First-principles data

MgHgZn₂Te₄ (space group C2)
functional: HSE06
mean atomic volume: 32 Å3/atom

Rb₂CaBr₂I₂ (space group I4/mmm)
functional: rSCAN
mean atomic volume: 42 Å3/atom

FePd₆Ni (space group P4/mmm)
functional: PBEsol
mean atomic volume: 14 Å3/atom

alpha-mercuric sulfide, under 0.5 GPa
functional: r2SCAN+D3(BJ)
mean atomic volume: 24 Å3/atom
measured: HgS (P3221) at ambient pressure: volume 23.55 Å³/atom (diffraction)

Fe₂AgS₄ (space group Fd3̄m)
functional: PBEsol
remark: not the ground state
mean atomic volume: 16 Å3/atom

Cs2ScAgF6 (space group Fm-3m)
functional: HSE06
mean atomic volume: 19 Å3/atom

Ca₂MnO₃ (space group Immm)
functional: rigid-ion Morse (force field)
mean atomic volume: 13 Å3/atom

V₂GaSi (space group P6₃/mmc)
functional: PET-OMAD-S (machine-learned potential)
mean atomic volume: 15 Å3/atom

CuAg₃Cd₂Ge₂S₂Te₆ (space group P1), under 2 GPa
functional: PBEsol
mean atomic volume: 27 Å3/atom

CaYLi₂Sn₂ (space group P3̄m1)
functional: PBEsol
mean atomic volume: 24 Å3/atom

AuNi₄In (space group Cmmm)
functional: HSEsol
remark: doubtful: it relaxed to a cell whose proportions differ from the given one's by over 8%
mean atomic volume: 13 Å3/atom

Cu₂CdZrTe₄ (space group Aem2)
functional: r²SCAN
mean atomic volume: 30 Å3/atom

BaSrAgSb (space group F-43m)
functional: r2SCAN+rVV10
mean atomic volume: 33 Å3/atom

CsRbMgI₄ (space group Cmmm)
functional: PBEsol
mean atomic volume: 44 Å3/atom

Ba2TiRuO6 (space group P4/mmm), P4/mmm order with 33% unlike pairs
functional: PET-OMat-S (machine-learned potential)
mean atomic volume: 13 Å3/atom

Sc₄NbGa₃ (space group I4/mmm)
functional: SG4
mean atomic volume: 19 Å3/atom

Cs2K4I5Br (space group Amm2)
functional: PET-OMat-S+D3(BJ) (machine-learned potential)
mean atomic volume: 47 Å3/atom

RuCo₂Ni (space group Cm), (010) in-plane biaxial strain of +3%
functional: PBEsol
mean atomic volume: 12 Å3/atom

beta-gallium(II) selenide (space group P6₃/mmc)
functional: HSE06+D3
mean atomic volume: 25 Å3/atom
measured: volume 24.24 Å³/atom (diffraction)

ZrGeO₄ (zirconium germanate) (space group I4̄m2)
functional: r²SCAN
mean atomic volume: 12 Å3/atom
measured: ZrGeO4 (I41/a): volume 10.41 Å³/atom (diffraction)

Mg₂SnS₄ (space group I4̄2m)
functional: r²SCAN
mean atomic volume: 25 Å3/atom

Pb₆CdSnSe₈ (space group P2/m)
functional: PBEsol
mean atomic volume: 27 Å3/atom

Ir₃Co₂ (space group Cmmm)
functional: BEEF-vdW
mean atomic volume: 13 Å3/atom

NbGaF₃ (space group Pm3̄m)
functional: PBEsol
mean atomic volume: 15 Å3/atom